Simulation summary

ScHfRuIn [P4mm] by PBEsol → enthalpy of formation -0.54 eV per atom
tetragonal V2NbTiN4 [P4/mmm, No. 123] by PBEsol → enthalpy of formation -1.36 eV per atom
monoclinic AuAg2K3As2 [P2_1/m, No. 11] by vdW-DF2 (remark: doubtful: it includes the strain energy of another functional's geometry) → enthalpy of formation -0.47 eV per atom
cubic Co3Ti [Fm-3m, No. 225] by HSE06 (remark: doubtful: it includes the strain energy of another functional's geometry) → enthalpy of formation -0.32 eV per atom
Pd4Cd3Al [I4/mmm] by BLYP (remark: doubtful: it includes the strain energy of another functional's geometry) → enthalpy of formation -0.39 eV per atom
tetragonal BaMn2PBi [I4mm, No. 107] by rMS-RPBEl (remark: not the ground state; doubtful: it includes the strain energy of another functional's geometry) → enthalpy of formation -0.37 eV per atom
rhombohedral Ga2BaP2O7 [R32, No. 155] by HSE06 (remark: doubtful: the cell's symmetry or starting geometry may have kept it from a lower structure) → enthalpy of formation -2.12 eV per atom
RbUO3 [Pm-3m] by r2SCAN → enthalpy of formation -3.26 eV per atom [experiment: formation enthalpy = -1521 kJ/mol (298.15 K, solution calorimetry)]